Simulation summary

When In2S3 (Fddd) is calculated with PET-OMat-S (machine-learned potential), the V/N is 23.8 Å³ per atom. When In2S3 (R-3c) is measured, the volume is 21.83 Å³/atom (diffraction).

We ran PET-OMat-S (machine-learned potential) on Ta3Ru (P4/mmm, tetragonal) and found that its V/N is 17.1 Å³ per atom.

We ran PBEsol+D3 on BaSr4Te5 (C2/m, monoclinic) and found that its V/N is 36.6 Å³ per atom.

We ran PBEsol on CdGaAlSTeSe2 (P1, triclinic) and found that its V/N is 26.2 Å³ per atom.